Calculated properties

Compound; Symmetry; System; Method; Result; measured
HfNZr; Cmmm, orthorhombic; uniaxially strained by +2% along [010]; DFT-PBEsol; lowest zone-centre optic mode frequency (negative when imaginary) 22.13 cm⁻¹; -
BiS2Tl; R-3m, rhombohedral; -; DFT-r2SCAN; V/N 27 Å3/atom; volume 26.59 Å³/atom (295 K, diffraction)
PbSn4S5; I4/mmm; -0.8% biaxial strain in the (001) plane; DFT-PBEsol; V/N 24 Å3/atom; -
Ga3Al3As2Sb4; Cm; -0.8% biaxial strain in the (100) plane; PET-OMat-S (machine-learned potential); V/N 28 Å3/atom; -
Ge2WZr; Pmmn, orthorhombic; -; DFT-PBE; near-Fermi-level density of states (DOS, window half-width ≈ 0.4 eV) 0.516 states/eV per atom; -
CuInF4; R-3m; -; SevenNet-l3i5 (machine-learned potential); lowest zone-centre optic mode frequency (negative when imaginary) -83.61 cm⁻¹; -
LiNbO3-type MnO3Ti; -; -0.75% biaxial strain parallel to (0001); DFT-r2SCAN; maximum spin magnetic moment on a single atom 4.343 μ_B; unstrained MnO3Ti (R3c): ordered moment 3.9 μB (for Mn, 2 K, neutron diffraction)
SiP; -; sheet, on the lattice of GeP; DFT-PBEsol; "mean NN distance 2.291 Å; vertical distance between the top and bottom atoms 4.590 Å; ⟨d⟩ from the Si site to its 4 NNs 2.315 Å"; -